Computed values

DFT-r2SCAN run on monoclinic AlIn2N6Sc3 (Pm) finished: mean Al-site bond distance (CN = 6) = 2.161 Å
EAM (force field) run on tetragonal AlCoFe6 (P4/mmm) finished: Voigt–Reuss–Hill shear modulus = 75.52 GPa, Young's modulus (Voigt–Reuss–Hill average) = 196.6 GPa, elastic stiffness constant C11 = 292.5 GPa, elastic stiffness constant C12 = 74.52 GPa, elastic stiffness constant C13 = 133.8 GPa, elastic stiffness constant C33 = 215.6 GPa
DFT-PBEsol run on Ni2Cu4Al (R3m) (remark: doubtful) finished: near-EF spin polarization = -22.42 %
PET-OMAD-S (machine-learned potential) run on tetragonal Hf5Ru3 (P4/mmm) finished: elastic stiffness constant C44 = 73.96 GPa, Poisson's ratio (Voigt–Reuss–Hill average) = 0.282, polycrystalline longitudinal sound velocity = 4.256 km s⁻¹, vt (polycrystal) = 2.343 km s⁻¹, Debye temperature (elastic) = 298.5 K
optB88-vdW run on C16H8F2N2O2 (P21/c) finished: theoretical lowest direct bandgap = 1.030 eV [experiment: C16H8F2N2O2 (P21/c): optical gap = 1.66 eV (film, 20 nm, UV-vis absorption)]
DFT-r2SCAN run on rhombohedral Ca3MnNiO6 (R-3c) (remark: not the ground state) finished: cell volume per atom = 11.5 Å3/atom
DFT-HSE06 run on tetragonal AlCoMnRh (P-42m) (remark: doubtful: it includes the strain energy of another functional's geometry) finished: ΔHf = -0.61 eV per atom
DFT-HSE06 run on monoclinic CdHg4S2Se4Zn (Cm), ε_biax = +3% in the (100) plane finished: theoretical band gap Eg = 0.50 eV
MS1 run on cubic AgInSe2 (Fd-3m) (remark: doubtful: it includes the strain energy of another functional's geometry) finished: ΔHf = -0.29 eV per atom [experiment: AgInSe2 (I-42d): formation enthalpy = -241.8 kJ/mol]
PET-MAD-S 1.6 (machine-learned potential) run on Y5HfZn6 (Immm) finished: Voigt–Reuss–Hill shear modulus = 31.03 GPa, Young's modulus (Voigt–Reuss–Hill average) = 80.53 GPa, Poisson's ratio (Voigt–Reuss–Hill average) = 0.298, polycrystalline longitudinal sound velocity = 4.083 km s⁻¹, vt (polycrystal) = 2.191 km s⁻¹, Debye temperature (elastic) = 261.0 K
PBEsol+DMFT run on tetragonal ordered MnAl0.5Ga0.5 (P4/mmm) finished: long-time d-shell moment in the paramagnet (maximum over sites) = 1.979 μB, largest instantaneous d-electron local moment = 2.598 μB
SG4 run on tetragonal Pt5Sn2 (P4/mmm) finished: theoretical band gap Eg = 0.00 eV